r2SCAN run on BaZn3Si in R3m, no. 160, using the BaAu3Si cell parameters finished: mean distance to the nearest neighbour = 2.682 Å, mean distance from the Zn site to its 4 nearest neighbours = 2.592 Å
HSE06+BSE run on cubic perovskite lithium tantalate finished: binding energy of the lowest direct exciton = 0.402 eV, energy of the lowest bright exciton = 4.230 eV, refractive index at 589 nm with excitons = 2.290 [measured: LiTaO3 (R3c): refractive index 2.18 (at 633 nm, zero field)]
r2SCAN run on HfZr2Cu in P4/mmm, no. 123, (001)-plane biaxial strain: +1.6% (remark: without LO-TO splitting) finished: highest zone-center phonon = 174 cm-1
PBEsol run on CsLiTeBrCl5 in P1 finished: volume = 33.1 Å³/atom
PBEsol run on Mo7Ir in I4/mmm finished: formation energy = 0.05 eV/atom
r2SCAN+rVV10 run on BaSbBi in Cmmm, no. 65, external pressure of 4.5 GPa (remark: doubtful) finished: density of states within about 0.2 eV of the Fermi level = 0.314 states/eV per atom
HSE06+D3(BJ) run on Hf2S3Te in P3m1, no. 156 finished: elastic constant C33 = 56.08 GPa, elastic constant C44 = 16.09 GPa, Poisson's ratio (Hill average) = 0.210
LDA run on chalcopyrite zinc silicon phosphide in I-42d, no. 122 finished: volume = 18.4 Å³/atom
LDA run on Ba2RuAgC in P4/mmm, no. 123 (remark: doubtful) finished: density of states within about 0.2 eV of the Fermi level = 0.591 states/eV per atom
r2SCAN run on Cd6Te3S2Se in Cm finished: hole mass (harmonic mean over directions) = 0.287 m_e, highest zone-centre vibration of the computed cell = 258.7 cm⁻¹, energy of mixing from Cd6S5Se and Cd6Te5Se in the P31m structure = 17.57 meV/atom
PBEsol run on scandium mononitride in P-6m2, no. 187 finished: volume = 11.4 Å³/atom [measured: ScN (Fm-3m): volume 11.39 Å³/atom (diffraction)]
PET-OMat-S (machine-learned potential) run on InAlPSb in Pm, no. 6 finished: transverse speed of sound in a polycrystal = 2.514 km/s, elastic Debye temperature = 274.6 K
HSE06 run on Be2GeSiP4 in I-4 finished: volume = 17.0 Å³/atom
HSE06 run on SnSi3 in R3m, no. 160, (0001) biaxial strain, ε_∥ = +1.6%, ε_⊥ = 0 finished: calculated smallest direct gap = 0.799 eV
r2SCAN run on HfZr3C2N2 in Cmmm, no. 65 finished: formation energy = -1.57 eV/atom
rVV10 run on Ga4Te3Se in P3m1, no. 156, +0.75% shear, axes [0001] and [11-20] finished: energy relative to the unstrained cell = 0.042 meV/atom, shear stress = 0.059 GPa